formula & space group & system & theory & remark & result & experiment \\
\hline
Sn$_{2}$CaTe$_{3}$ & P$\bar{3}$m1, #164 & +2% biaxial strain in the (0001) plane & PET-OMat-S (machine-learned potential) & - & mean atomic volume 33.9 Å3/atom & - \\
tetragonal GeS2 & I-42d & - & evGW0@r²SCAN & - & calculated lowest direct bandgap 4.418 eV & - \\
HgBaSb$_{2}$ & P4/nmm, #129 & - & LDA & doubtful & DOS near E$_{F}$ (about ±0.2 eV) 0.240 states/eV per atom & - \\
InNa$_{5}$F$_{8}$ & R$\bar{3}$m, #166 & started as C2/m & r2SCAN & - & mean atomic volume 14.6 Å3/atom & - \\
chromium(II) iodide & Cmc2$_{1}$, #36 & - & r²SCAN+D3(BJ) & - & shear modulus (VRH average) 10.06 GPa; aggregate Young's modulus Y (VRH) 25.16 GPa; largest local spin magnetic moment μ$_{spin}$ 3.845 μ_B; Poisson's ratio (Voigt–Reuss–Hill average) 0.251 & ordered moment = 2.95 μB (for Cr, 8 K, time-of-flight neutron powder diffraction) \\
AlRu$_{2}$Nb & Pm$\bar{3}$m, #221 & - & PET-OMat-S (machine-learned potential) & - & bulk elastic modulus 213 GPa & - \\
In$_{3}$PAs$_{2}$ & Imm2, #44 & -1.6% biaxial strain in the (001) plane & r2SCAN & - & calculated lowest direct bandgap 0.390 eV & unstrained In3PAs2 (alloy, F-43m): band gap = 0.7 eV (0 K, transmission edge and photoluminescence) \\
NiAsO2 & P1 & spins ferromagnetic & PBEsol & doubtful & mean atomic volume 12.5 Å3/atom & - \\